Calculated properties

Pt2S3Te [P3m1]; rev-vdW-DF2; volume 20.2 Å³/atom
Sn4STe3 [R-3m, no. 166], uniaxial strain ε = +2% along [11-20]; PET-OMAD-S (machine-learned potential); volume 29.1 Å³/atom
CuInAl3GaO8 [R3m], -0.5% biaxial strain in the (0001) plane; r2SCAN meta-GGA; volume 10.1 Å³/atom
Au4Ag [I4/mmm, no. 139]; PET-OMat-S (machine-learned potential); volume 17.9 Å³/atom
Pb6S5 [C2/m, no. 12], -1% (001) biaxial strain; HSE06 hybrid DFT; volume 27.6 Å³/atom
CoPt3Si8 [Pm-3m, no. 221]; DFT (PBEsol); volume 15.0 Å³/atom
Cs4TlI3Cl2 [P1]; r2SCAN meta-GGA; volume 50.4 Å³/atom
ZrNbMoP3 [R3, no. 146]; r2SCAN+SOC; volume 16.3 Å³/atom
ZnAlBO4 [I-4, no. 82], +1.6% (001) biaxial strain; vdW-DF3-opt1; volume 10.3 Å³/atom
Cs2KLa3Te5Se [P1, no. 1]; r2SCAN meta-GGA; volume 41.5 Å³/atom
SrZnCl4 [I41/a, no. 88]; HSE06 hybrid DFT; volume 25.9 Å³/atom
rock-salt chromium mononitride [Fm-3m, no. 225]; DFT-LDA (remark: doubtful); volume 8.0 Å³/atom; vs experiment: volume = 8.92 Å³/atom (diffraction)